The (001) face of AgBiSr in P4/nmm was studied in r2SCAN+rVV10, where its workfunction equals 2.40 eV.

Within evGW0, KNaSc2O4 in R-3m is found to have a theoretical VBM–CBM gap of 6.97 eV.

B in Si(001) at −4% strain under I at Δμ = −0.76 eV was studied in r²SCAN, where its clearing potential Δμ_clear equals -0.970 eV, its average surface stress equals -0.669 N/m, its distance in chemical potential to a phase boundary equals 0.076 eV and its energy of segregation equals -0.0667 eV.

The (110) face of PPd₄ in P4̄2₁c was studied in r²SCAN, where its surface formation energy equals 1.40 J m-2.

LiMg₅O₈Ta in Immm (ion: Ni2+, site: Mg) was studied in NEVPT2, where its Ni(II) ³T2 crystal-field band energy equals 1.11 eV, its d–d excitation energy to the ³T_1(F) state of nickel(II) equals 1.91 eV and its ligand-field excitation energy to the ³T_1(P) state of nickel(II) equals 3.48 eV.

Within r2SCAN+rVV10, AgAl₅S₈ in C2 is found to have a D_calc of 2.81 g cm⁻³, an energy relative to competing phases of 29 meV/atom and an energy of cohesion of 4.45 eV atom⁻¹. Experiment gives Ag0.5Al2.5S4 (alloy, spinel, Fd-3m) a density of 3.26 g/cm³ (X-ray density).

−2%-strained GaIn₃As₄ was studied in golden rule on k·p from HSE with spin-orbit coupling, exact exchange interpolated by composition, where its spontaneous radiative recombination coefficient B equals 0.957 10⁻¹⁰ cm³/s.

a crystal of WS₂ with tantalum doping of 10^20.4 per cm³, thermally annealed at 425 °C following 1100 °C growth at anion share 0.3 under hydrogen at 10^−3.5 bar was studied in VASP (PBEsol) (remark: hydrogen from H2 or its compound with the anion, whichever gives it the lower chemical potential; an upper limit), where its log10 of the compensating charge concentration in cm⁻³ equals 12.

The (112) face of Be₂LaNi₂ in I4/mmm (NM calculation) was studied in r²SCAN, where its surface formation energy equals 1.19 J m-2.

a crystal of InP with zinc doping of 10^18.3 per cm³, thermally annealed at 475 °C following 950 °C growth at anion share 0.33 under hydrogen at 10^−1 bar was studied in VASP (PBEsol with hybrid band edges), where its log10 p (cm^-3) equals 18.19, its log10 of the compensating charge concentration in cm⁻³ equals 16.69, its log10 concentration at the solubility limit (at./cm³) equals 19.66 and its solute supersaturation Δμ equals -0.373 eV.

Within r²SCAN, Al₄HoPr in P6/mmm is found to have an energy relative to competing phases of 28 meV/atom.

Within r2SCAN+rVV10, CdLi₃O₅Ta in P1̄ is found to have a D_calc of 6.32 g cm⁻³, an energy relative to competing phases of 86 meV/atom and an energy of cohesion of 5.25 eV atom⁻¹.

diamond (C), doped with 10^20.7 cm⁻³ B, grown at 1600 °C was studied in VASP (PBEsol with hybrid band edges), where its log10 p (cm^-3) equals 20.70, its log10 of the compensating charge concentration in cm⁻³ equals 14.46, its log10 concentration at the solubility limit (at./cm³) equals 19.58 and its solute supersaturation Δμ equals 1.02 eV.

Cs₃F₄K in Pm3̄m was studied in r²SCAN, where its formation energy from the elements equals -2.83 eV atom⁻¹.

Within GGA-PBEsol, neutral V_Si in BNaO₄Si in I4̄ (Si-rich conditions) is found to have a ΔEf of 12.81 eV.

Within r²SCAN, InP: InP with 3 P removed, in charge state +1, structure b85b01 is found to have an energy relative to the starting structure of -0.28 eV.

Within GGA-PBE, LiNi₂P₂ in I4/mmm is found to have a total magnetic moment per atom of 0.00 μB per atom.

Within DFT-LDA, Be₂O₇SiY₂ in P2₁ is found to have an atomic volume of 10.3 A^3/atom. Measurements on Be2O7SiY2 (P-421m) find a volume of 10.50 Å³/atom (diffraction).

Within r²SCAN, Hf₂InO₈Sb in C2/m is found to have a D_calc of 8.05 g cm⁻³, an energy relative to competing phases of 20 meV/atom and an energy of cohesion of 6.11 eV atom⁻¹.

Within HSE, InSbO₄ (indium antimonate) in P2/c is found to have a theoretical VBM–CBM gap of 3.01 eV.

Within r²SCAN, ErIr4B4 in P42/nmc (remark: 4f moments left out) is found to have a total magnetic moment per atom of 0.00 μB per atom.

Sb₃Ti₅ in I4/mcm was studied in r²SCAN, where its atomic volume equals 18.7 A^3/atom. Experimentally, Sb3Ti5 (Pnma) has a volume of 19.00 Å³/atom (diffraction).

Within r2SCAN, against HSE06's band edges, N on O's site in Al4CO4 in Cmc21 is found to have a defect donor level below the conduction band edge of 4.66 eV, a height of the impurity acceptor level above the valence-band edge of 2.30 eV and an ionisation energy of the defect's deepest level with respect to the closer band edge of 2.30 eV.

IrSiSm in Pnma was studied in r²SCAN (remark: 4f moments left out), where its total magnetic moment per atom equals 0.00 μB per atom.

Bi₅Rb₄Te₁₀ in R3̄m was studied in r²SCAN, where its theoretical VBM–CBM gap equals 0.00 eV.

Within r2SCAN-D4, Mg-MOF-74 with Ni substituted at 3 of the six metal sites and F on the linker rings is found to have a binding energy Eb of adsorbed PH₃ of 93.8 kJ mol⁻¹, a binding energy Eb of adsorbed CO₂ of 53.8 kJ mol⁻¹, a D_calc of 1.20 g cm⁻³ and a limiting pore aperture of 9.8 Å.

Within r²SCAN, Au3P2 in R-3m is found to have a theoretical VBM–CBM gap of 0.00 eV.

Within r²SCAN, michenerite (BiPdTe) is found to have a formation energy from the elements of -0.35 eV atom⁻¹.

Within GGA-PBE, theta-CuAl2 in I4/mcm is found to have a D_calc of 4.36 g cm⁻³, an energy relative to competing phases of 23 meV/atom, an energy of cohesion of 3.63 eV atom⁻¹ and a DOS(EF) of 0.35 per eV per atom. Experiment gives CuAl2 (I4/mcm) a density of 4.34 g/cm³ (θ, tetragonal).

The (112) face of CuNdSi in I4₁md was studied in RPBE, where its adsorption energy of intact N₂ (RPBE) equals -0.15 eV.

Within GGA-PBEsol, K₂O₆PV in Cc is found to have a total magnetic moment per atom of 0.00 μB per atom.

Within VASP (PBEsol), GaSe, doped with 10^17.55 cm⁻³ Be, grown at 800 °C with anion share 1 is found to have a log10 p (cm^-3) of 17.17, a log10 of the compensating charge concentration in cm⁻³ of 16.34 and a solute supersaturation Δμ of -0.110 eV.